First-principles data

Compound & Space group & Case & lab value & Theory & Remark & Result \\
\hline
trigonal TiWN & P3m1 & - & - & WC & - & E$_{f}$ -1.04 eV atom⁻¹ \\
delafossite AgInO$_{2}$ & - & -0.5% (0001) biaxial strain & unstrained AgInO2 (3-layer polytype, R-3m): smallest direct gap = 3.0 eV (powder, diffuse reflectance) & PBEsol & - & computed lowest direct bandgap 1.022 eV \\
rocksalt RbCl & - & - & volume = 35.63 Å³/atom (diffraction) & PBEsol & - & average volume per atom 35.0 Å³/atom \\
Sb2AlP3 & I-4m2 & - & - & r2SCAN+D3(BJ) & - & E$_{f}$ 0.13 eV atom⁻¹ \\
hcp Hf & P6$_{3}$/mmc & - & volume = 22.35 Å³/atom (diffraction) & PBEsol & - & average volume per atom 21.6 Å³/atom \\
zincblende CdSe & F$\bar{4}$3m & - & band gap = 1.7 eV (sphalerite, 300 K, direct) & PBE+D3(BJ) & - & computed E$_{g}$ 0.54 eV \\
tetragonal B$_{2}$NP & I$\bar{4}$2d & ε$_{biax}$ = +1.5% in the (110) plane, all other strains zero & - & PBEsol & - & mean nearest-neighbour distance 1.717 Å; distance from nitrogen to the closest atom in its first coordination shell 1.643 Å; longest N–neighbour distance in the first coordination sphere 1.655 Å \\
NiAs-type NiSb & - & - & - & PBE & - & D(E) averaged from about 0.2 eV below to about 0.2 eV above E$_{F}$ 0.542 states/eV per atom; mean magnitude of the group velocity on the Fermi surface 5.938 10⁵ m/s \\
InAlP2 & P3m1 & -4.5% biaxial strain in the (0001) plane & Al0.5In0.5P (alloy, F-43m): electron mobility = 400 cm²/(V s) (1e+17 carriers per cm³, 300 K, n-type, Se-doped) & PBEsol on HSE06 bands + SOC & - & isotropic average of the electron mobility at T = 300 K 188.7 cm2/V·s; mean μ$_{e}$ in the strained plane at 300 K 164.4 cm2/V·s; out-of-plane component of the electron mobility μ$_{n}$ under in-plane strain (300 K) 237.1 cm2/V·s; hole mobility at 300 K averaged over x, y and z 181.7 cm2/V·s; average μ$_{h}$ in the strain plane at 300 K 234.7 cm2/V·s; p-type carrier mobility at 300 K, perpendicular to the plane of applied strain 75.66 cm2/V·s \\
cristobalite-type BPO4 & I-4 & - & volume = 10.38 Å³/atom (diffraction) & PET-OMAD-S+D3(BJ) (machine-learned potential) & - & average volume per atom 10.4 Å³/atom \\
trigonal ordered Ga$_{0.5}$Al$_{0.5}$N & P3m1 & -1.2% (0001) biaxial strain & - & RPBE & - & computed lowest direct bandgap 2.672 eV \\
rhombohedral Ti$_{2}$NbB$_{6}$ & R$\bar{3}$m & - & - & PBE & - & average volume per atom 8.9 Å³/atom \\
cubic AgCuIn & F$\bar{4}$3m & - & - & PBE & - & E$_{f}$ 0.09 eV atom⁻¹ \\
tetragonal GaCu$_{2}$ & I4/mmm & - & - & PET-MAD-S 1.6 (machine-learned potential) & without LO-TO splitting & highest Γ-point phonon frequency 204 1/cm \\
CrB-type NbB & Cmcm & +0.5% uniaxial strain along [010] & - & PBEsol & - & D(E) averaged from about 0.2 eV below to about 0.2 eV above E$_{F}$ 0.240 states/eV per atom; mean magnitude of the group velocity on the Fermi surface 5.930 10⁵ m/s; direction-averaged Drude plasma frequency 4.855 eV; ρ × λ (directional average) 14.03 10⁻¹⁶ Ω m²; elastic strain energy 0.434 meV/atom; stress along the uniaxial loading direction (positive for tension) 2.467 GPa \\
Cr3Sn & Pm-3n & - & - & PBEsol & - & ν$_{VRH}$ 0.306; longitudinal sound speed in the polycrystalline material 6.355 km/s; polycrystalline transverse sound velocity 3.361 km/s; θ$_{D}$ from elastic constants 472.8 K \\
frankdicksonite (BaF$_{2}$) & - & - & volume = 19.86 Å³/atom (diffraction) & PBE & - & average volume per atom 20.5 Å³/atom \\
rocksalt SrTe & Fm$\bar{3}$m & - & - & PBEsol & without LO-TO splitting & highest Γ-point phonon frequency 120 1/cm \\
SrMg2Sb2 & C2/m & - & - & r2SCAN & - & computed E$_{g}$ 1.26 eV \\
B11 TiAg & P4/nmm & - & TiAg (P4/mmm): volume = 17.17 Å³/atom (diffraction) & PBEsol & - & average volume per atom 16.6 Å³/atom \\
CaCuS2 & P4/mmm & - & - & LDA & - & average volume per atom 18.7 Å³/atom \\
Mo & Im-3m & - & resistivity = 5.4 μΩ cm (298 K) & r2SCAN & - & ρ(300 K) 5.4 μΩ-cm \\
hexagonal LiPt & P$\bar{6}$m2 & - & volume = 13.62 Å³/atom (diffraction) & PET-MAD-S 1.6 (machine-learned potential) & - & average volume per atom 13.7 Å³/atom \\
tetragonal TiMoN & I4$_{1}$md & - & - & optB88-vdW & - & computed E$_{g}$ 0.00 eV \\
tetragonal Mg$_{2}$ZnO$_{3}$ & I4/mmm & +2.25% (001) biaxial strain & - & HSE06@PBE & - & computed E$_{g}$ 4.26 eV \\
half-Heusler LuPdSb & F-43m & - & - & LDA & - & lowest zone-centre optic mode frequency (negative when imaginary) 146.6 1/cm \\
trigonal Al$_{2}$InN$_{3}$ & P$\bar{3}$m1 & - & - & PBEsol & - & lowest zone-centre optic mode frequency (negative when imaginary) 154.8 1/cm; one-third of the trace of the high-frequency dielectric tensor 6.583; κ$_{l}$,avg (300 K) 14.35 W m⁻¹ K⁻¹; κ$_{L}$ perpendicular to c at 300 K 15.26 W m⁻¹ K⁻¹; lattice thermal conductivity in the c direction at 300 K 12.52 W m⁻¹ K⁻¹; lattice thermal conductivity (κ$_{xx}$ + κ$_{yy}$ + κ$_{zz}$)/3 at 300 K with one isotope per element 14.36 W m⁻¹ K⁻¹ \\
tetragonal MgZn$_{2}$Se$_{3}$ & I$\bar{4}$m2 & - & - & PBEsol & - & θ$_{D}$ from elastic constants 257.4 K \\
MgO & Fm-3m & +1.6% uniaxial strain along [001] & - & PBEsol & - & lowest zone-centre optic mode frequency (negative when imaginary) 340.8 1/cm \\
rhombohedral SrHgO$_{2}$ & R$\bar{3}$m & +1.5% (0001) biaxial strain & - & r2SCAN & - & lattice constant a 3.898 Å; lattice parameter c 19.03 Å; ρ$_{calc}$ 6.372 g/cc; mean nearest-neighbour distance 2.124 Å; distance from strontium to the closest atom in its first coordination shell 2.544 Å; longest Sr–neighbour distance in the first coordination sphere 2.544 Å \\
chalcopyrite LiInTe$_{2}$ & - & - & - & PBEsol & - & elastic stiffness constant C$_{33}$ 38.34 GPa; elastic stiffness constant C$_{44}$ 14.91 GPa; ν$_{VRH}$ 0.325; longitudinal sound speed in the polycrystalline material 2.873 km/s; polycrystalline transverse sound velocity 1.463 km/s; θ$_{D}$ from elastic constants 153.1 K \\
tetragonal ScCo$_{2}$Si$_{2}$ & I4/mmm & - & - & LAK & - & computed E$_{g}$ 0.00 eV \\